mBJ predicts that GeS2 in Fdd2 (+4.5% shear strain between [001] and [010]) has a calculated minimum vertical band gap of 3.532 eV.

DD-r²SCANH gives rhombohedral hafnium tin sulfide HfSn2S6 in R-3, no. 148 (at a pressure of 2 GPa) a calculated minimum vertical band gap of 2.002 eV.

optB88-vdW gives tetragonal Sb3O4I in P4/mmm, no. 123 a calculated minimum vertical band gap of 1.363 eV.

GW (G0W0@PBE) gives triclinic Ca4AsP11 in P1, no. 1 (ε_biax = +1% in the (100) plane) a calculated minimum vertical band gap of 1.954 eV.

r²SCANh gives B2 BaTe (at a pressure of 3 GPa) a calculated minimum vertical band gap of 1.838 eV.

hybrid DFT (HSE06) predicts that rhombohedral MgCN2 in R-3m, no. 166 ([0001] axis strained uniaxially by +2%) has a calculated minimum vertical band gap of 6.013 eV.

hybrid DFT (HSE06) gives tetragonal InGa2PSb2 in I-4m2, no. 119 (keeping the InGa2PAs2 lattice) a calculated minimum vertical band gap of 0.804 eV.

DFT-PBEsol gives monoclinic BaGeAs2O8 in C2/m, no. 12 (ε_biax = +0.5% in the (001) plane) a calculated minimum vertical band gap of 3.048 eV.

WC predicts that SiSe2 in I-42d (+3.6% biaxial strain in the (001) plane) has a calculated minimum vertical band gap of 2.503 eV.

hybrid DFT (HSE06) predicts that chalcostibite CuSbS2 has a calculated minimum vertical band gap of 1.609 eV. Experimentally, it has a smallest direct gap of 1.41 eV (orthorhombic chalcostibite, powder, UV-VIS-NIR diffuse reflectance).

MN12-SX gives orthorhombic indium gallium arsenide InGa2As3 in C222, no. 21 (keeping the InGa2P3 lattice) a calculated minimum vertical band gap of 1.432 eV.

r²SCAN+D3(BJ) gives monoclinic Sn3S4Se2 in C2/m, no. 12 (-4.5% [010] uniaxial strain, lateral dimensions fixed) a calculated minimum vertical band gap of 1.317 eV.

hybrid DFT (HSE06) gives monoclinic LaHSe2 in P21/m, no. 11 a calculated minimum vertical band gap of 2.907 eV.

hybrid DFT (HSE06) gives rhombohedral indium aluminum nitride InAl6N7 in R3m, no. 160 ([0001] axis strained uniaxially by +1%) a calculated minimum vertical band gap of 2.416 eV.

hybrid DFT (HSE06) predicts that monoclinic Ba2BiTaO6 ([001] axis strained uniaxially by +1%) has a calculated minimum vertical band gap of 3.514 eV. In the lab, Ba2BiTaO6 (R-3) shows a band gap of 3.2 eV (film, 40 nm, optical absorption).

hybrid DFT (HSE06) gives rhombohedral scandium yttrium indium oxide Sc6YInO12 in R-3, no. 148 a calculated minimum vertical band gap of 6.157 eV.